PBE predicts that rhombohedral HfZr2Nb2O10 (hafnium zirconium niobium oxide) (No. 166) ((0001) plane strained biaxially by +2%, remaining dimensions unchanged) has a mean NN distance of 2.201 Å, a shortest O–neighbor distance in the first coordination shell of 2.170 Å and a longest O bond length in the first coordination shell of 2.587 Å. HSE06 gives a two-dimensional structure of MoSTe (remark: doubtful) an IP of 5.59 eV. r2SCAN gives orthorhombic In2Al2AsSb3 (No. 25) a cell parameter a of 4.402 Å, a length of lattice vector b of 4.426 Å, a cell parameter along the c axis of 12.50 Å, a density of 4.936 g/cm³ and a mean NN distance of 2.658 Å. PET-OMAD-S (machine-learned potential) predicts that tetragonal LaBiAl2O6 (lanthanum bismuth aluminum oxide) (No. 132) (at a pressure of 8 GPa) has a mean atomic volume of 10.4 Å3/atom. PET-OMAD-S (machine-learned potential) predicts that trigonal Cd4S3Se (No. 156) has a mean atomic volume of 25.6 Å3/atom. When unstrained BPO4 (P3121) is measured, the volume is 9.48 Å³/atom (diffraction). MACE-MPA-0 (machine-learned potential) predicts that quartz-type BPO4 ((0001) plane strained biaxially by +2%) has a mean atomic volume of 10.4 Å3/atom. SevenNet-l3i5 (machine-learned potential) gives orthorhombic Hf3TiB4 (hafnium titanium boride) (No. 65) (at a pressure of 12 GPa) a mean atomic volume of 12.7 Å3/atom. r2SCAN predicts that trigonal S (No. 154) has a calculated direct band gap of 2.588 eV. PBEsol+D3(BJ) gives rhombohedral Mg6ZnO7 (magnesium zinc oxide) (No. 166) a calculated VBM–CBM gap of 3.23 eV. Experimentally, LiNbO3 (R3c) at ambient pressure has a band gap of 4.09 eV (UV absorption edge). HSE06@PBE gives paraelectric LiNbO3 (at a pressure of 16 GPa) a calculated VBM–CBM gap of 4.72 eV. PET-MAD-S 1.6 (machine-learned potential) predicts that Zn2GeSiN4 (Pc) (-1.5% biaxial strain in the (010) plane) has a mean atomic volume of 10.6 Å3/atom. PBEsol gives cubic intermetallic GdIn3 (No. 221) a calculated VBM–CBM gap of 0.00 eV. MACE-MPA-0 (machine-learned potential) gives Sc2InGa3N6 (Pm) a formation energy of -0.59 eV per atom. PBEsol predicts that orthorhombic GaAlPAs (No. 25) ((001) plane strained biaxially by +0.5%) (remark: without LO-TO splitting) has a maximum zone-center phonon frequency (no LO-TO splitting) of 427 cm^-1. Experimentally, SrSnO3 (Pnma) has a volume of 13.13 Å³/atom (diffraction). r2SCAN predicts that cubic SrSnO3 has a mean atomic volume of 13.4 Å3/atom. PET-OMAD-S+D3(BJ) (machine-learned potential) gives trigonal Mo4S4Se3Te (No. 156) a formation energy of -0.82 eV per atom. HSE06 predicts that monoclinic SiGe2P4 (No. 11) has a calculated direct band gap of 0.194 eV. When ReB2 (P63/mmc) is measured, the volume is 9.08 Å³/atom (diffraction). rSCAN predicts that hexagonal ReB2 (P63/mmc) has a mean atomic volume of 9.1 Å3/atom. r2SCAN predicts that orthorhombic Os2B3C (No. 31) has a near-Fermi-level density of states (DOS, window half-width ≈ 0.4 eV) of 0.352 states/eV per atom. LDA predicts that trigonal WMo3N4 (tungsten molybdenum nitride) (No. 156) has a near-Fermi-level density of states (DOS, window half-width ≈ 0.4 eV) of 0.386 states/eV per atom. SevenNet-l3i5 (machine-learned potential) predicts that tetragonal intermetallic NiCoPt6 (No. 99) (remark: not the ground state) has a Θ_D (elastic) of 284.3 K. r2SCAN predicts that tetragonal Ca2TiSnO6 (calcium titanium tin oxide) (No. 123) (at a pressure of 9 GPa) (remark: doubtful) has an electron effective mass m* of 0.66 m_e. In the lab, InBi (P4/nmm) shows a volume of 29.88 Å³/atom (diffraction). vdW-DF2 predicts that orthorhombic intermetallic InBi (No. 59) has a mean atomic volume of 36.2 Å3/atom. As measured, GaN (P63mc) has a formation enthalpy of -130 kJ/mol (a quantity whose measured values have been debated). WC predicts that GaN (gallium nitride) has a formation energy of -0.77 eV per atom. MACE-MPA-0 (machine-learned potential) predicts that orthorhombic intermetallic MnCoPtPd (No. 47) has a mean atomic volume of 14.1 Å3/atom. PBE0@PBE predicts that cubic perovskite YAlO3 has a calculated direct band gap of 6.093 eV. PBE predicts that KLaTi2O6 (Amm2) has an electron effective mass m* of 1.00 m_e. r2SCAN gives CrMoN2 (P-3m1) (+1.5% uniaxial strain along [1-100]) a near-Fermi-level density of states (DOS, window half-width ≈ 0.2 eV) of 0.637 states/eV per atom and a ⟨v_F⟩ of 4.554 10⁵ m/s. r²SCAN+rVV10 gives tetragonal intermetallic Pt2Bi (No. 129) ((100) plane strained biaxially by +1%) a near-Fermi-level density of states (DOS, window half-width ≈ 0.2 eV) of 0.459 states/eV per atom. Experimentally, CdZn3O4 (alloy, P63mc) has a band gap of 2.46 eV (film, near-band-edge luminescence). r2SCAN gives CdZn3O4 (Pm) (+3% biaxial strain in the (001) plane) a calculated direct band gap of 0.625 eV. r2SCAN predicts that ZrNbN2 (P-6m2) (+3% biaxial strain in the (0001) plane, other dimensions held) has a near-Fermi-level density of states (DOS, window half-width ≈ 0.2 eV) of 0.463 states/eV per atom, a ⟨v_F⟩ of 3.945 10⁵ m/s, an E_strained − E_unstrained of 42.40 meV atom⁻¹ and an average in-plane stress (σ_xx + σ_yy)/2 (tensile > 0) of 18.73 GPa. LDA gives ZrO2 (P42/nmc) (+2% uniaxial strain along [110]) an electron effective mass m* of 0.74 m_e.